HSE06+D3 predicts that Ga₄TeS₃ (#6) (+1.12% shear strain between [100] and [010]) has a calculated direct gap Eg,dir of 2.016 eV, a hole effective mass mh* harmonically averaged over directions of 0.493 m0, a strain energy per atom of 0.354 meV/atom and a shear stress of 0.404 GPa.
mBEEF gives hexagonal CdS (+0.5% uniaxial strain along [1-100]) a calculated direct gap Eg,dir of 1.880 eV. When unstrained CdS (P63mc) is measured, the band gap is 2.42 eV.
DD-RSH-CAM gives Ag₂AsOF₅ (#44) (+2% biaxial strain in the (001) plane, other dimensions held) a calculated direct gap Eg,dir of 6.584 eV and a median of the energy distribution of optical transitions of 16.37 eV.
B1WC gives Li2HgSiS2Se2 (Fmm2) a calculated direct gap Eg,dir of 2.599 eV.
v2-sregTM predicts that Mg₂LaZnSb₃ (#194) has a calculated direct gap Eg,dir of 0.764 eV.
RS-DDH gives C₅₁H₃₃Cl₃O₄S₄ (#1) a calculated direct gap Eg,dir of 4.729 eV.
GLLB-SC predicts that Ag2CdZn3Ga2S8 (P1) (+3% uniaxial strain along [010], other dimensions held) has a calculated direct gap Eg,dir of 2.725 eV.
LC-ωPBE predicts that Pb₄Nb₂O₉ (#176) (on the lattice of Ba4Nb2O9) has a calculated direct gap Eg,dir of 8.513 eV.
HSE06 hybrid DFT gives Ge₄Se₃Te (#6) (+1.6% uniaxial strain along [010], other dimensions held) a calculated direct gap Eg,dir of 1.229 eV.
HSE06 hybrid DFT predicts that BaAg₂GeS₃Se (#4) (-1% biaxial strain in the (100) plane) has a calculated direct gap Eg,dir of 1.602 eV, a strain energy per atom of 0.973 meV/atom and a mean in-plane normal stress in the tension-positive convention of -0.553 GPa.
optB88-vdW gives Hg₃Zn₂S₅ (#119) a calculated direct gap Eg,dir of 0.357 eV.
DFT (PBEsol) predicts that Li₂ThBi₂ (#164) (at 1 GPa) has a calculated direct gap Eg,dir of 0.843 eV.
optB88-vdW gives C12H4P2Se2 (P-1) (at 4 GPa) a calculated direct gap Eg,dir of 0.376 eV.
HSE06 hybrid DFT predicts that Sc₃Ga₂Al₃P₈ (#35) (-0.8% biaxial strain in the (001) plane) has a calculated direct gap Eg,dir of 1.659 eV.
HSE06+D3 predicts that C₆H₂F₄O₂ (#14) (at 2 GPa) has a calculated direct gap Eg,dir of 4.363 eV.
HSE06 hybrid DFT gives Cd₅MgSSe₅ (#156) a calculated direct gap Eg,dir of 1.756 eV and a median of the energy distribution of optical transitions of 6.107 eV.